Calculated properties

ordered PtS0.4Se1.6 (P-3m1) was studied in LDA, where its density of states within about 0.4 eV of the Fermi level equals 0.267 states/eV per atom.
Within GGA-PBEsol, cubic perovskite BaRuO3 is found to have a lattice constant a of 3.989 Å, a density of 7.492 g/cm³, a mean distance to the nearest neighbour of 2.160 Å and a mean distance from Ru to its 6 nearest neighbours of 1.995 Å. In the lab, BaRuO3 (Pm-3m) shows a = 4.006 Å (powder X-ray diffraction).
Within LDA, an atomically thin sheet of ordered Hf0.5Ti0.5Se2 (C2/m) (2 monolayers) (remark: doubtful) is found to have a density of states within about 0.2 eV of the Fermi level of 0.181 states/eV per atom.
KMgBi (P4/nmm) was studied in r2SCAN+rVV10 (remark: doubtful: it includes the strain energy of another functional's geometry), where its formation energy equals -0.60 eV per atom.
Within LDA, the (11-20) surface plane of CrPtTe2 (P-3m1) (6.2 Å thick film) is found to have a magnetic moment of 0.78 μB per atom.
WS2 (P6_3/mmc) was studied in PBE+D3(BJ), where its volume equals 17.4 Å³ per atom. As measured, WS2 (P63/mmc) has a volume of 17.68 Å³/atom (diffraction).
The (11-20) surface plane of MgCdSSe (P3m1) (6.3 Å thick film) was studied in HSE06@PBE, where its calculated smallest direct gap equals 3.311 eV.
Within GGA-PBE, a neutral sulfur vacancy (VS) (site 2 of 4) in ordered W0.75Mo0.25S2 (Imm2) (supercell size: 24 atoms, reference: pure elements) (remark: doubtful: it includes the strain energy of another functional's geometry) is found to have a formation energy of 2.94 eV.
Within LDA, the (100) surface plane of LaNi2Ge2 (I4/mmm) (6.2 Å thick film) (remark: doubtful: it includes the strain energy of another functional's geometry) is found to have a surface energy of 1.59 J/m².
Within r²SCAN, the (010) surface plane of β-NaFeO2-type MgSiN2 (16.2 Å thick film) is found to have an electron affinity of 2.07 eV.
Within MS2, In2GaP3 (I-4m2) is found to have a calculated widest gap near the Fermi level of 1.220 eV and a calculated gap between filled and empty levels of 1.220 eV.
Within r²SCAN, a neutral silicon vacancy (VSi) (next to 4 Ge) in Ge2Si (P-1) (in the germanium-rich limit, using a cell of 24 atoms) is found to have a formation energy of 2.55 eV.